Calculated properties

crystal, symmetry, system, method, V/N [A^3/atom], expt.
Zr2MoN2, P4/nmm, -, r2SCAN meta-GGA, 12.9, -
Mn2Sr2O5, Pbam, -, r2SCAN+U, 12.6, volume 12.58 Å³/atom (diffraction)
Al2(CN2)3, R-3c, -, r2SCAN+rVV10, 10.5, -
Bi2Ba2O5, P21/c, -, HSE06 hybrid DFT, 19.1, -
Ti5VRh6, Immm, -, r2SCAN meta-GGA, 14.6, -
Sn3MgCu2S8, R-3m, nonmagnetic calculation, r2SCAN+rVV10, 20.0, -
lutetium monotelluride (LuTe), P63/mmc, -, r2SCAN+rVV10, 27.4, LuTe (Fm-3m): volume 26.48 Å³/atom (diffraction)
Ba2In7Ge, P-4m2, -, r2SCAN meta-GGA, 29.7, -
In12Pt7La2, P-6, -, r2SCAN meta-GGA, 21.5, -
Ca2NiWO6, P21/c, -, r2SCAN meta-GGA, 11.4, volume 11.50 Å³/atom (diffraction)
La3Al5O12, Ia-3d, -, HSE06+D3, 11.6, -
Ni4YAs2, P42/mnm, -, DFT-LDA, 13.2, -